Formula	Symmetry	Case	Theory	Remark	Result	lab value
Ir4Co5	No. 139	-	HSE	-	density of electronic states g(E) within roughly 0.4 eV on either side of the Fermi level 0.510 states/eV per atom; spin polarisation of the electronic states near the Fermi level 12.68 %; largest single-site spin moment (m_max) 2.015 μB	-
TaPd3(100) slab	No. 59	film 11.3 angstroms in thickness	HISS	-	density of electronic states g(E) within roughly 0.2 eV on either side of the Fermi level 0.393 states/eV per atom	-
BaAg2	No. 65	Li-on-Ag substitution, 1 of 16 replaced	LDA	doubtful	density of electronic states g(E) within roughly 0.4 eV on either side of the Fermi level 0.415 states/eV per atom	-
TaMnGa2	No. 123	-	r²SCAN	-	density of electronic states g(E) within roughly 0.4 eV on either side of the Fermi level 0.438 states/eV per atom; spin polarisation of the electronic states near the Fermi level -15.60 %; largest single-site spin moment (m_max) 3.614 μB	-
LaGa3(001) slab	No. 12	film 13.9 angstroms in thickness	LDA	-	density of electronic states g(E) within roughly 0.2 eV on either side of the Fermi level 0.371 states/eV per atom	-
In3N2P(100) slab	No. 44	film 3.7 angstroms in thickness	BEEF-vdW	-	E_vac − E_CBM 4.18 eV	-
NaFeGe2O6	C2/c	-	WC	not the ground state	largest single-site spin moment (m_max) 4.064 μB	ordered moment 4.09 μB (for Fe, at 2.5 K, by neutron diffraction)
MgZn2Te3(110) slab	No. 20	film 11.8 angstroms in thickness	HISS	-	theoretical smallest valence-to-conduction band gap at the same k-point 3.133 eV	-
Ca2Ag5Zn2	No. 123	neutral Zn on the Ca site (12-fold site), simulation box of 36 atoms	r²SCAN	-	density of electronic states g(E) within roughly 0.4 eV on either side of the Fermi level 0.354 states/eV per atom	-
SrMgAl4(10-10) slab	No. 191	film 8.0 angstroms in thickness	HSEsol	doubtful: it includes the strain energy of another functional's geometry	E_surf 1.08 J/m²	-
HfZrCTe(11-20) slab	No. 164	film 5.2 angstroms in thickness	HSE	-	density of electronic states g(E) within roughly 0.2 eV on either side of the Fermi level 0.417 states/eV per atom	-
CaPd6In6	Immm	-	HSE12s	-	density of electronic states g(E) within roughly 0.4 eV on either side of the Fermi level 0.432 states/eV per atom	-
CsK3Au4	Im-3m	-	GGA-PBEsol	-	Voigt–Reuss–Hill shear modulus 9.24 GPa; VRH Young's modulus 23.54 GPa; maximum phonon frequency at Γ (simulation cell) 114.4 cm⁻¹; alloy formation enthalpy from the Pm-3m parent compounds CsAu and KAu 18.07 meV/atom; ν (Hill average) 0.275; vL (polycrystal) 2.073 km s⁻¹	-
Ta2NbSe6H3	Cm	-	HSE06+D3	-	theoretical band-gap energy 2.25 eV	-
Rb2VF2Cl4	C2/m	-	HSE	-	formation enthalpy -2.25 eV/atom	-
VPtGa	I4mm	-	r²SCAN+SOC	-	density of electronic states g(E) within roughly 0.2 eV on either side of the Fermi level 0.749 states/eV per atom; average Fermi velocity 2.439 10⁵ m/s	-
Sc3Cu4Si2(10-10) slab	No. 189	film 21.9 angstroms in thickness	GGA-PBEsol	-	E_surf 1.98 J/m²	-
HfTiSi	-	film, in (101) orientation,, approximately 10 Å thick, indexed in the ordered unit cell, with V on the outermost Ti sites	GGA-PBEsol	-	density of electronic states g(E) within roughly 0.2 eV on either side of the Fermi level 0.964 states/eV per atom; spin polarisation of the electronic states near the Fermi level -7.50 %; largest single-site spin moment (m_max) 1.422 μB	-
MgPdCuO4	No. 74	Zn-on-Cu substitution, 1 of 4 replaced	r²SCAN+D3(BJ)	-	M_tot per cell 3 μB; largest single-site spin moment (m_max) 0.683 μB	-
zircon-type lutetium orthovanadate	No. 141	Cu-on-vanadium substitution, 1 of 6 replaced	CAM-B3LYP	-	theoretical HOMO-LUMO gap 4.608 eV	-
CaSc2Zn9	No. 12	neutral Zn on the Sc site, simulation box of 36 atoms	HSE	-	density of electronic states g(E) within roughly 0.4 eV on either side of the Fermi level 0.358 states/eV per atom	-
L12 VRh3(111) slab	-	film 8.7 angstroms in thickness	r²SCAN	-	E_surf 2.45 J/m²	-
Sc2Co3Pt	R-3m	-	HSE	-	density of electronic states g(E) within roughly 0.4 eV on either side of the Fermi level 0.420 states/eV per atom; spin polarisation of the electronic states near the Fermi level -27.34 %; largest single-site spin moment (m_max) 1.850 μB	-
Zr2NiAl8	No. 123	neutral Zr self-interstitial, simulation box of 44 atoms	r²SCAN	-	max. displacement of host atoms 0.663 angstrom	-
CsSnTe2S	No. 2	K-on-Cs substitution, 12.5% K doping	HSE	-	theoretical largest energy gap near the Fermi level 1.565 eV; theoretical HOMO-LUMO gap 1.565 eV	-
Ti6ZnGa	Pm-3	-	PBEsol+DMFT	-	maximum long-time d-shell magnetic moment in the paramagnetic phase 0.194 μB; largest instantaneous d-electron local moment 1.680 μB; mass enhancement m*/m 1.227	-
Fe3In4	No. 12	-	HSE	-	total magnetic moment per atom 1.09 Bohr magnetons per atom	-
thortveitite-type indium disilicate	-	Te-on-In substitution, 1 of 10 replaced	r²SCAN+SOC	doubtful: a missing or small moment may come from starting with too little spin, or none	substitution energy E_sub 4.84 eV	-
Cs2InCl5	No. 107	-	HSE	-	Voigt–Reuss–Hill shear modulus 3.46 GPa; VRH Young's modulus 9.16 GPa; single-crystal elastic constant C11 13.23 GPa; single-crystal elastic constant C12 5.75 GPa; single-crystal elastic constant C13 6.76 GPa; single-crystal elastic constant C33 12.88 GPa	-
Ba2Sr2SeTe3	No. 65	-	r²SCAN	-	transverse sound velocity vt of the polycrystalline aggregate 2.088 km s⁻¹; θD from elastic constants 203.1 K	-
Pt2S3Se	-	sheet	HSE	-	theoretical largest energy gap near the Fermi level 2.397 eV; theoretical HOMO-LUMO gap 2.397 eV	-
NaLiSeO4	I-4	(100) surface, 13.2 Å film	r²SCAN	-	ionisation energy 7.86 eV	-